Calculated properties

Zn2AuMn (space group #119) / DFT-PBEsol / elastic stiffness coefficient c12 85.90 GPa / elastic stiffness coefficient c13 122.2 GPa / elastic stiffness coefficient c33 146.7 GPa / elastic stiffness coefficient c44 67.89 GPa / maximum atom-resolved spin moment 3.569 μB / Poisson's ratio (Voigt–Reuss–Hill average) 0.371
RhSrKH6 (space group #216), (110) surface, 10.8 Å thin film / HISS / E_vac − E_VBM 6.32 eV
YScIn2N4 (space group P21/m), neutral Y interstitial, 32-atom cell / DFT-PBEsol / computed largest Eg near the Fermi energy 0.850 eV / computed energy of the lowest unoccupied state relative to the highest occupied state 0.000 eV
Pt3Ti (space group #139), (100) surface, 5.8 Å thin film / DFT-HSE06 / workfunction 4.70 eV [expt.: Pt3Ti (Pm-3m): work function = 5.02 eV (single crystal, (111) face, ultraviolet photoelectron spectroscopy)]
Bi2Sb2STe5 (space group #10), nanosheet, 1-layer slab / rVV10 / energy of cleavage 0.42 J/m²
Zn2CdMg2Se5 (space group #1), neutral vacant magnesium site (VMg) (site 2 of 2), calculated in a cell of 30 atoms / DFT-r2SCAN / M_tot per cell 1.966 μB / maximum atom-resolved spin moment 0.341 μB
YbCsS2 (space group #194), substitutional selenium impurity at the sulfur site (SeS), 1 out of 16 / MACE-MPA-0 (machine-learned potential) / substitutional energy -0.01 eV
Cu8Au2Ge (space group #12) / MACE-MPA-0 (machine-learned potential) / volume per atom 14.3 Å³/atom
ZnPb2O2Cl2 (space group #12) / DFT-HSE06 / computed bandgap 3.53 eV
Al2In2Sc3N7 (space group #166), substitutional zinc impurity at the indium site (ZnIn), 16.7% Zn-doped / optPBE-vdW (remark: doubtful) / M_tot per cell 0.368 μB / maximum atom-resolved spin moment 0.045 μB
Cd2Th (space group #191), (10-11) surface, 8.0 Å thin film / r2SCAN+SOC / surface energy σ 0.99 J/m²
Ir2CoAl (space group P3m1), (11-20) surface, 6.8 Å film / DFT-HSE06 / computed bandgap 0.00 eV
Mg2WPd9 (space group P4/mmm), neutral Mg vacancy, 48-atom cell / DFT-r2SCAN / D(E) averaged from about 0.4 eV below to about 0.4 eV above EF 0.691 states/eV per atom
GaIrCaBa (space group #160), (11-20) surface, 8.6 Å thin film / DFT-HSE06 / D(E) averaged from about 0.2 eV below to about 0.2 eV above EF 0.515 states/eV per atom
Pd8Ti (space group #139), neutral interstitial nitrogen atom (N_i), calculated in a cell of 27 atoms / DFT-r2SCAN / D(E) averaged from about 0.4 eV below to about 0.4 eV above EF 0.841 states/eV per atom
Ca2Ni3CuSi2 (space group P3m1), (11-20) surface, 9.9 Å film / DFT-r2SCAN / D(E) averaged from about 0.2 eV below to about 0.2 eV above EF 0.560 states/eV per atom
WZr2Ge2 (space group #127) / DFT-PBEsol / softest optical mode frequency at q = 0 (negative if unstable) 81.95 cm⁻¹
Ga3In5Te4Se4 (space group #8), neutral gallium-on-indium antisite defect (GaIn) (site 1 of 5), vs. pure elements, 48 atoms/cell / DFT (LDA) (remark: doubtful: it includes the strain energy of another functional's geometry) / formation enthalpy 0.19 eV
NbTe4 (space group C2/c), Ba substituting for Nb, 1 in 6 / AM05 (remark: doubtful: it includes the strain energy of another functional's geometry) / substitutional energy -0.21 eV
InSrBa2 (space group #1), substitutional lanthanum impurity at the barium site (LaBa) (11-fold site), 1 out of 16 / MS1 / D(E) averaged from about 0.4 eV below to about 0.4 eV above EF 1.241 states/eV per atom
Sc6SiSe5, (010) film, about 12 Å thick ({110} on the underlying cubic axes), with Al for the outermost Sc / DFT-r2SCAN / D(E) averaged from about 0.2 eV below to about 0.2 eV above EF 0.319 states/eV per atom
Sr4Sb2O (space group I4mm), (100) surface, 12.3 Å film / SCAN+rVV10 (remark: doubtful: it includes the strain energy of another functional's geometry) / surface energy σ 0.89 J/m²
IrBa (space group #194), (11-20) surface, 5.3 Å thin film / BEEF-vdW (remark: doubtful: it includes the strain energy of another functional's geometry) / surface energy σ 0.50 J/m²
AlIn4CuO8 (space group #216), neutral vacant oxygen site (VO) (next to 1 Al), vs. pure elements, 28 atoms/cell / DFT-r2SCAN / formation enthalpy 4.17 eV
MgCa5S6 (space group #12), (010) surface, 11.8 Å thin film / DFT (LDA) / E_vac − E_VBM 4.64 eV
Ru2MoHf3 (space group #123), (110) surface, 11.4 Å thin film / optB88-vdW / computed bandgap 0.00 eV
Ni2Co3 (space group #166) / r2SCAN-L / D(E) averaged from about 0.2 eV below to about 0.2 eV above EF 1.063 states/eV per atom / DOS spin polarization near EF -72.98 % / maximum atom-resolved spin moment 1.701 μB
RbO4Br (space group #62), (100) surface, 4.7 Å thin film / DFT-HSE06 / surface energy σ 0.11 J/m²
Sc4BBi2 (space group #139), (001) surface, 7.5 Å thin film / DFT-r2SCAN / workfunction 2.91 eV
Ta2CSb2 (space group #166) / r2SCAN+D3(BJ) / formation enthalpy -0.34 eV atom⁻¹
Ru2PrP2 (space group #139), (100) surface, 6.0 Å thin film / DFT-PBEsol / surface energy σ 2.03 J/m²
Mg2Au3Bi (space group P4/mmm), (101) surface, 15.8 Å film / DFT-r2SCAN / mean distance to the closest neighbouring atom 2.799 Å / extent of the slab's atomic coordinates along the surface normal 14.62 Å / shortest interatomic distance d_min 2.687 Å